{"compound": "ordered Ga0.5Sc0.5N", "space_group": "R3m, #160", "system": "lattice parameters set to GaAlN2 values", "method": "CHGNet 0.3.0 (machine-learned potential)", "lowest zone-centre optic mode frequency (negative when imaginary) [cm⁻¹]": -32.24}
{"compound": "LaCu2 intermetallic", "space_group": "P6/mmm, #191", "method": "LDA", "DOS within ~0.2 eV of EF [states/eV per atom]": 0.598, "⟨vF⟩ [10⁵ m/s]": 5.476, "Hill shear modulus [GPa]": 20.46, "Young's modulus E in the Hill approximation [GPa]": 56.74, "C11 [GPa]": 128.6, "C12 [GPa]": 96.86}
{"compound": "LaAlSi (lanthanum aluminum silicide)", "space_group": "P-6m2, #187", "method": "optB88-vdW", "cell volume per atom [Å³/atom]": 23}
{"compound": "PbTiSe3 (lead titanium selenide)", "space_group": "P4mm, #99", "method": "PBEsol", "density ρ [g/cm^3]": 6.171, "average nearest-neighbor distance [Å]": 2.514, "cell parameter a [Å]": 4.862, "cell parameter along the c axis [Å]": 5.600, "average first-shell bond length around the Se site [Å]": 2.483}
{"compound": "L10 titanium aluminide", "system": "-2.4% strain along [110], no Poisson relaxation", "method": "PBEsol", "average nearest-neighbor distance [Å]": 2.764, "min. Ti–1NN distance [Å]": 2.764, "longest Ti–neighbour distance in the first coordination sphere [Å]": 2.824}
{"compound": "omega-phase titanium", "system": "-0.5% equibiaxial strain in (0001)", "method": "r²SCAN", "basal-plane resistivity scaling figure of merit (ρ0λ) [10⁻¹⁶ Ω m²]": 15.85, "ρλ product along [001] [10⁻¹⁶ Ω m²]": 18.37, "E_strained − E_unstrained [meV per atom]": 0.954, "mean in-plane normal stress in the tension-positive convention [GPa]": -1.413}
{"compound": "PdAsSe", "space_group": "P2_13, #198", "system": "lattice parameters set to NiAsSe values", "method": "LDA", "DOS within ~0.4 eV of EF [states/eV per atom]": 0.400}
{"compound": "Li8TeO3", "space_group": "Pm-3m", "method": "LDA", "remark": "doubtful", "harmonic mean of the directional hole effective masses [m_e]": 1.053}
{"compound": "rocksalt lithium hydride", "experimental value": "highest zone-centre phonon 592 cm⁻¹ (zone-centre TO phonon)", "method": "PET-OMAD-S (machine-learned potential)", "remark": "without LO-TO splitting", "top zone-centre optical mode [cm⁻¹]": 541}
{"compound": "PbCdSe2", "space_group": "R-3m", "method": "LDA", "cell volume per atom [Å³/atom]": 24}
{"compound": "half-Heusler lithium zinc phosphide", "method": "PET-OMAD-S (machine-learned potential)", "bulk modulus K [GPa]": 68}
{"compound": "ordered LiI0.25Br0.75", "space_group": "Pm-3m, #221", "method": "PBEsol", "Hill shear modulus [GPa]": 17.53, "Young's modulus E in the Hill approximation [GPa]": 43.23, "maximum phonon frequency at Γ (simulation cell) [cm⁻¹]": 306.0, "excess enthalpy over a mechanical mixture of Fm-3m LiBr and Fm-3m LiI [meV per atom]": 21.42, "Poisson's ratio (Voigt–Reuss–Hill average)": 0.233, "polycrystalline longitudinal sound velocity [km/s]": 3.631}